orthorhombic K2Cu2GeS4 in I222 by DD-r2SCANH with spin-orbit coupling => calculated electronic band gap 2.8 eV; vs lab value: K2Cu2GeS4 (monoclinic): band gap 2.3 eV (single crystal)
monoclinic Ca3Ga2N4 in C2/c by evGW0 => calculated electronic band gap 3.6 eV
monoclinic CaC2 in C2/m by HSE => calculated electronic band gap 3.8 eV
BiO2 in C2/c by HSE => calculated electronic band gap 2.4 eV; vs lab value: optical gap 2.0 eV (at an unstated temperature)
hexagonal NaBeAs in P63/mmc by HSE => calculated electronic band gap 2.0 eV
HgPt2I6 in C2/m by DD-r2SCANH with spin-orbit coupling => calculated electronic band gap 2.1 eV
alpha-CdCrO4 by r2SCAN+U => calculated electronic band gap 2.5 eV
triclinic Na3Sc(BO3)2 in P-1 by r²SCAN => calculated electronic band gap 4.3 eV